ScZrIn [P63/mmc] by r2SCAN → cell volume per atom 23 Å3/atom
GaCu₄Y₅ [P4/mmm] by PBEsol → cell volume per atom 20 Å3/atom
AlCuAg [P2₁/m] by vdW-DF-C09 → cell volume per atom 14 Å3/atom
ordered LiYI₂.₅Br₁.₅ [Cm] by PET-MAD-S 1.6+D3(BJ) (machine-learned potential) → cell volume per atom 34 Å3/atom
TaPt2 [Pnma] by r2SCAN+D3(BJ) → cell volume per atom 16 Å3/atom; vs measured: TaPt2 (Cmcm): volume 15.90 Å³/atom (diffraction)
BiCu₆AsS₈ [F4̄3m] by r2SCAN → cell volume per atom 19 Å3/atom
In₂Ag₂Au₃ [C2/m] by PET-MAD-S 1.6 (machine-learned potential) → cell volume per atom 19 Å3/atom
In₂S₃ [Fddd] by r2SCAN+D3(BJ)-ATM → cell volume per atom 23 Å3/atom; vs measured: In2S3 (R-3c): volume 21.83 Å³/atom (diffraction)
CdAlTi₆P [P6̄2c] by rMS-RPBEl → cell volume per atom 17 Å3/atom
ordered Zr₀.₅Ti₀.₅Ge₂ [F222] by PBEsol → cell volume per atom 17 Å3/atom
PtRuZr₂Ge₂ [Pmc2₁] by PBEsol → cell volume per atom 17 Å3/atom
Mg2La8In [C2/m] by r2SCAN+SOC → cell volume per atom 34 Å3/atom
Pd₃CoSe₆ [R3̄] by PET-OMat-S (machine-learned potential) → cell volume per atom 20 Å3/atom
B2 MgPd by PET-OMAD-S (machine-learned potential) → cell volume per atom 16 Å3/atom; vs measured: volume 15.19 Å³/atom (diffraction)
PtCaGe [P2₁3] by PBEsol → cell volume per atom 22 Å3/atom; vs measured: PtCaGe (Pnma): volume 19.59 Å³/atom (diffraction)
SrPtGa3 [Cmcm] by PBEsol → cell volume per atom 20 Å3/atom
Ni₃CuCo₄P₄ [I4̄2m] by PBEsol → cell volume per atom 11 Å3/atom
Al₅Cu₂AgCo₂ [Cm] by PET-OMat-S (machine-learned potential) → cell volume per atom 14 Å3/atom
TaKN₂ [I4̄2d] by r2SCAN+rVV10 → cell volume per atom 18 Å3/atom
Na5AuCl4 [C2/m] by HSE06 → cell volume per atom 24 Å3/atom
W3Mo [P4/nmm] by EAM (force field) → cell volume per atom 16 Å3/atom
Sn₂GaFe₄Ge [I4mm] by MACE-MPA-0 (machine-learned potential) → cell volume per atom 14 Å3/atom
Bi₂Ag₃Rb₂Cs [R3̄m] by r2SCAN → cell volume per atom 36 Å3/atom
Pd₄Pt₃Hf [Immm] by r2SCAN+D3(BJ) → cell volume per atom 15 Å3/atom